Calculated properties

* Pt6Si5 [P2_1/m, #11]: SCAN density of states within about 0.4 eV of the Fermi energy 0.159 states/eV per atom
* FeGe2 (iron digermanide) [Fmmm, #69], +2% biaxial strain in the (001) plane: DFT-PBEsol density of states within about 0.4 eV of the Fermi energy 0.446 states/eV per atom, maximum spin magnetic moment on a single atom 1.370 μB, strain energy Es 10.44 meV/atom, mean in-plane stress σ∥ (positive = tensile) 5.933 GPa [expt.: unstrained FeGe2 (tetragonal Al2Cu type, I4/mcm): ordered moment 1.2 μB (for Fe)]